| Compound | Symmetry | System | observed | Theory | Remark | Result |
|---|---|---|---|---|---|---|
| PtCoGe | F-43m | - | - | PET-OMat-S (machine-learned potential) | without LO-TO splitting | highest-frequency Γ mode without LO–TO splitting 245 1/cm |
| 2H-CuAlO2 | - | - | - | LDA | - | lowest zone-centre optic mode frequency (negative when imaginary) 76.24 1/cm |
| α-Ge | - | - | shear modulus = 54.5 GPa (isotropic aggregate from single-crystal data), Young's modulus = 129 GPa, C11 = 128.5 GPa (300 K), C12 = 48.26 GPa (diamond, single crystal, 298 K, adiabatic), C44 = 67 GPa (diamond, single crystal) | LAK | - | VRH shear modulus G 52.75 GPa; VRH-averaged elastic modulus E 123.8 GPa; second-order elastic constant C11 116.2 GPa; second-order elastic constant C12 36.68 GPa; second-order elastic constant C44 63.73 GPa |
| Cu4O2SeS | P2 | -2.25% biaxial strain in the (001) plane, other dimensions held | - | PBEsol | - | near-Fermi-level density of states (DOS, window half-width ≈ 0.2 eV) 0.418 states/eV per atom; strain-induced change in total energy 10.61 meV/atom |
| Tb-Cd-Ga compound TbCd2Ga | Fm-3m | - | - | PBEsol | - | formation energy from the elements -0.2 eV/atom |
| hafnium cobalt silicide HfCoSi2 | Pmma | - | - | PBE | - | formation energy from the elements -0.4 eV/atom |
| yttrium scandium indium nitride YSc2In2N5 | R3m | -0.75% axial strain in the [1-100] direction | - | PBEsol | - | theoretical VBM–CBM gap 0.6 eV |
| HfSiO4 | P-4m2 | - | HfSiO4 (I41/amd): volume = 10.73 Å³/atom (diffraction) | PBE | - | mean atomic volume 10 Å³ per atom |